Calculated properties

compound & space group & case & experiment & theory & result \\
\hline
HgZn$_{4}$MgSe$_{4}$Te$_{2}$ & No. 8 & - & - & DFT (r2SCAN) & volume 26.3 Å3/atom \\
α-silver gallate & - & biaxially strained by -3% in the (0001) plane & unstrained AgGaO2 (Pna21): volume = 13.59 Å³/atom (293 K, diffraction) & vdW-DF-C09 & volume 11.6 Å3/atom \\
ordered Cu$_{2}$Al$_{0.5}$Ga$_{0.5}$S$_{3}$ & No. 8 & biaxially strained by -1.2% in the (001) plane & - & PET-OMAD-S (machine-learned potential) & lowest zone-center optical phonon frequency (negative if imaginary) 63.83 cm-1 \\
CuAu-I ordered InGaAs2 & P-4m2 & - & Ga0.5In0.5As (alloy, F-43m): band gap = 0.72 eV (polycrystal, 300 K, direct, n = 5e16 to 2.5e18 cm-3, photoconductivity) & PBE0-1/3 & theoretical direct band gap 1.713 eV \\